{"formula": "Sr3WO6", "sg": "P21/c", "xc": "r2SCAN", "modulus of rigidity [GPa]": 54, "elastic modulus [GPa]": 140}
{"formula": "TbCu2In", "sg": "Fm-3m", "xc": "r2SCAN", "modulus of rigidity [GPa]": 44, "elastic modulus [GPa]": 114}
{"formula": "Sm2Cr2Fe15", "sg": "R-3m", "xc": "r2SCAN", "modulus of rigidity [GPa]": 69, "elastic modulus [GPa]": 176}
{"formula": "Ti3Se", "sg": "Cmcm", "xc": "r2SCAN", "modulus of rigidity [GPa]": 68, "elastic modulus [GPa]": 176}
{"formula": "Ti5CuSb3", "sg": "P63/mcm", "xc": "r2SCAN", "modulus of rigidity [GPa]": 77, "elastic modulus [GPa]": 192}
{"formula": "GaGeTe3", "sg": "P-31m", "xc": "r2SCAN+rVV10", "modulus of rigidity [GPa]": 15, "elastic modulus [GPa]": 38}
{"formula": "Sc3Ga3Al", "sg": "C2/m", "xc": "r2SCAN", "modulus of rigidity [GPa]": 54, "elastic modulus [GPa]": 135}
{"formula": "Mg4NiIn", "sg": "P4/mmm", "xc": "r2SCAN", "modulus of rigidity [GPa]": 22, "elastic modulus [GPa]": 59}
{"formula": "BiPt2Te3", "sg": "P-3m1", "xc": "r2SCAN", "modulus of rigidity [GPa]": 26, "elastic modulus [GPa]": 68}
{"formula": "γ-Ca2SiO4", "sg": "Pnma", "xc": "r2SCAN", "modulus of rigidity [GPa]": 53, "elastic modulus [GPa]": 135, "measured": "Ca2SiO4 (phase not stated): Young's modulus 140 GPa"}
{"formula": "Ca3Ag6In5", "sg": "Immm", "xc": "r2SCAN", "modulus of rigidity [GPa]": 16, "elastic modulus [GPa]": 45}
{"formula": "InAs2Se6", "sg": "C2/c", "xc": "r2SCAN+rVV10", "modulus of rigidity [GPa]": 8, "elastic modulus [GPa]": 21}
{"formula": "rocksalt MgSe", "sg": "Fm-3m", "xc": "r2SCAN", "modulus of rigidity [GPa]": 47, "elastic modulus [GPa]": 113}
{"formula": "GeO2", "sg": "Pa-3", "xc": "r2SCAN", "modulus of rigidity [GPa]": 171, "elastic modulus [GPa]": 426, "measured": "GeO2 (amorphous): shear modulus 18 GPa; GeO2 (amorphous, vitreous): Young's modulus 45 GPa (77 K)"}
{"formula": "rock-salt SnTe", "sg": "Fm-3m", "xc": "r2SCAN", "modulus of rigidity [GPa]": 31, "elastic modulus [GPa]": 75, "measured": "shear modulus 20.8 GPa (isotropic average of measured elastic constants), Young's modulus 51.2 GPa (ultrasonic pulse echo)"}
{"formula": "Fe3Rh5", "sg": "Cmmm", "xc": "r2SCAN", "modulus of rigidity [GPa]": 82, "elastic modulus [GPa]": 219}